DFT results

| compound | symmetry | system | theory | remark | result | measured |
|---|---|---|---|---|---|---|
| Ti$_{3}$In | I4/mmm, #139 | - | PET-OMAD-S (machine-learned potential) | - | atomic volume 17.5 A^3/atom | - |
| ScCoNiGe$_{2}$ | I$\bar{4}$m2, #119 | - | SevenNet-0 (machine-learned potential) | without LO-TO splitting | ω$_{max}$(Γ) 281 1/cm | - |
| Ti$_{2}$GeN | P6$_{3}$/mmc, #194 | - | OFR2 | - | D(E) averaged from about 0.2 eV below to about 0.2 eV above E$_{F}$ 0.526 states/eV per atom | - |
| Ta3SnC | Cmcm | - | r2SCAN meta-GGA | - | density 13.93 g/cm3; mean nearest-neighbour distance 2.317 angstrom; a-axis lattice constant 3.253 angstrom; cell parameter along the b axis 11.56 angstrom; c-axis lattice parameter 8.542 angstrom; average of the 8 shortest interatomic distances from the Sn site 2.877 angstrom | - |
| C$_{2}$H$_{3}$AgClN | P2$_{1}$/m, #11 | under 4.5 GPa | HSE06+D3 | - | maximum distance from Ag to its first-shell neighbors 2.030 angstrom; volume change -20.00 % | - |
| hexagonal FeGe | P6/mmm | +1.6% uniaxial strain along [11-20] | r2SCAN meta-GGA | doubtful | atomic volume 14.9 A^3/atom | unstrained FeGe (P213): volume 12.89 Å³/atom (diffraction) |
| Cd4SSe2Te | Amm2 | at 4 GPa | LC-ωPBE | - | computed band-gap energy 5.76 eV | - |
| MgPo | F$\bar{4}$3m, #216 | - | HSE06 hybrid DFT | - | computed band-gap energy 1.82 eV | - |